Computed values

* siderite (ferrous carbonate) [#167]: LDA density of states within about 0.2 eV of the Fermi level 1.021 states/eV per atom, spin polarisation near the Fermi level -100 %, largest spin moment on one atom 3.556 μB; vs observed: ordered moment 5 μB (calcite type, for Fe, neutron diffraction)
* hexagonal NbMo3S8 [#187]: r2SCAN calculated band gap 0.00 eV
* orthorhombic Hf2PbSrO6 [#25], -1.5% biaxial strain in the (001) plane: PBE (remark: doubtful) energy relative to the unstrained cell 6.003 meV/atom
* rhombohedral Zn3Cd2S4Se [#160]: PBEsol hole mass (harmonic mean over directions) 0.351 m_e
* wurtzite lithium fluoride [#186], +2% biaxial strain in the (11-20) plane: PBEsol lattice constant a 3.130 Å, lattice constant c 4.897 Å, density 2.116 g/cm³, mean distance to the nearest neighbour 1.873 Å, shortest distance from Li to its first shell of neighbours 1.873 Å, longest distance from Li to its first shell of neighbours 1.888 Å; vs observed: unstrained LiF (cubic, Fm-3m): density 2.64 g/cm³ (298 K)
* In2VPO8 [Amm2], +3.6% biaxial strain in the (001) plane: PBEsol (remark: doubtful) hole mass (harmonic mean over directions) 1.626 m_e
* HfN [P63/mmc]: PW91 (remark: doubtful: it includes the strain energy of another functional's geometry) energy of formation -1.69 eV/atom; vs observed: HfN (B1, Fm-3m): formation enthalpy -88.2 kcal/mol (298 K)
* CoNi4Si10 [R-3m], -2.25% uniaxial strain along [0001]: PBEsol volume 12.7 Å³/atom
* rhombohedral SnCd5 [#155], -1% biaxial strain in the (0001) plane: PBE (remark: doubtful) energy relative to the unstrained cell 1.363 meV/atom
* rhombohedral Cd5LiO3F5 [#160]: vdW-DF2 volume 16.4 Å³/atom
* ZrO2 [P42/nmc], +3% uniaxial strain along [110]: PBEsol calculated smallest direct gap 3.819 eV; vs observed: ZrO2 (tetragonal, P42/nmc): smallest direct gap 5.87 eV (film, nanostructure, 5 nm layers in Al2O3 nanolaminate, Al2O3 absorption subtracted, optical transmission and reflection)
* rutile titania [#136], +2.4% biaxial strain in the (110) plane, other dimensions held: PBEsol hole mass (harmonic mean over directions) 3.459 m_e; vs observed: unstrained TiO2 (anatase, I41/amd): hole mass 0.8 m_e (298 K)
* rhombohedral SnTa4Se10 [#160], +1.2% biaxial strain in the (0001) plane: PBE+D3(BJ) strain normal to the (0001) plane -0.724 %
* trigonal NbHfCN [#156]: PET-OMat-S (machine-learned potential) energy of formation -0.76 eV/atom
* monoclinic PdNiSi2 [#4], +4.5% biaxial strain in the (100) plane: r2SCAN density of states within about 0.2 eV of the Fermi level 0.220 states/eV per atom
* monoclinic NbTaO5 [#8], -2.25% biaxial strain in the (001) plane: HSE06@PBE calculated band gap 4.88 eV
* 2H-zinc sulphide, +0.75% biaxial strain in the (10-10) plane: PBEsol static permittivity 9.0; vs observed: unstrained ZnS (phase not stated): static permittivity 8.7 (polycrystal, 298 K, DC)
* orthorhombic Cd3MgS2Se2 [#38]: revPBE (remark: doubtful: it includes the strain energy of another functional's geometry) energy of formation -0.77 eV/atom
* orthorhombic cadmium orthosilicate [#55], on the lattice of Zn2SiO4: PBEsol mean distance to the nearest neighbour 1.831 Å, mean distance from the Cd site to its 5 nearest neighbours 2.151 Å
* cubic titanium nitride fluoride [#216]: PBE+U calculated band gap 2.02 eV
* zinc blende aluminum arsenide, at 4 GPa: PBE (remark: without LO-TO splitting) top optical phonon 368 cm-1; vs observed: AlAs (zinc blende, F-43m) at ambient pressure: highest zone-centre phonon 363 cm⁻¹ (Raman)
* Ti2TaCu3 [P3m1], at 15 GPa: AM05 density of states within about 0.2 eV of the Fermi level 0.934 states/eV per atom
* CaZn2Cu3 [Cmmm], +3% uniaxial strain along [100], other dimensions held: r2SCAN mean distance to the nearest neighbour 2.598 Å, shortest distance from Ca to its first shell of neighbours 2.988 Å, longest distance from Ca to its first shell of neighbours 3.378 Å
* HfNi5 [F-43m], +1.5% uniaxial strain along [110]: SevenNet-0 (machine-learned potential) volume 12.4 Å³/atom
* hexagonal-diamond Ge [P63/mmc], +1.2% biaxial strain in the (0001) plane: Tersoff (force field) lowest optical phonon at the zone centre (negative if imaginary) 108.1 cm⁻¹
* orthorhombic Hf2SnBaO6 [#25]: MACE-MPA-0 (machine-learned potential) volume 14.8 Å³/atom
* rhombohedral ordered Ga0.5In0.5N [#160]: PET-OMat-S (machine-learned potential) volume 13.9 Å³/atom
* rhombohedral Os2LiNa2O6 [#148]: AM05 energy of formation -1.33 eV/atom
* Ti4Se5Te3 [Pm]: optB88-vdW density of states within about 0.4 eV of the Fermi level 0.575 states/eV per atom
* V2Ta2Se3STe4, two-dimensional crystal: PBEsol net moment 0.29 μB/atom
* paraelectric LN: PBEsol (remark: without LO-TO splitting) top optical phonon 873 cm-1; vs observed: LiNbO3 (R-3): highest zone-centre phonon 738 cm⁻¹ (powder, Raman scattering)
* hexagonal BiCu [#194]: PBE volume 22.0 Å³/atom